1. χ-WCo3: PET-OMat-S (machine-learned potential) mean atomic volume 12 Å³/atom; vs observed: volume 11.69 Å³/atom (diffraction)
2. UNi4Zn in F-43m, (001) in-plane biaxial strain of +0.8%: r2SCAN+SOC mean atomic volume 13 Å³/atom
3. Sc3RhCo2 in I4/mmm, 1.5 GPa: GGA-PBEsol mean atomic volume 15 Å³/atom
4. MgBeSi2As4 in I-4, (001) in-plane biaxial strain of -3%: r²SCAN mean atomic volume 20 Å³/atom
5. PtAg2CuAl4 in P3m1: r²SCAN mean atomic volume 16 Å³/atom
6. Sr2FeAsO6 in I4/m, ↑↓↑↓ spin stacking of (110) planes: GGA-PBEsol mean atomic volume 11 Å³/atom
7. ordered Sn0.5Ge1.5C3 in I-4m2: PET-OMAD-S (machine-learned potential) mean atomic volume 11 Å³/atom
8. orthorhombic magnesium silicon nitride in Pna2_1, 4 GPa: HSE mean atomic volume 10 Å³/atom
9. MoIr3 in Cmcm: GGA-PBEsol mean atomic volume 14 Å³/atom; vs observed: MoIr3 (P63/mmc): volume 14.29 Å³/atom (diffraction)
10. Ga2SSe2 in Cc: r²SCAN mean atomic volume 24 Å³/atom
11. Sc3S4 in Cmmm: r²SCAN mean atomic volume 20 Å³/atom
12. LiC2O2 in C2/m: HSE mean atomic volume 11 Å³/atom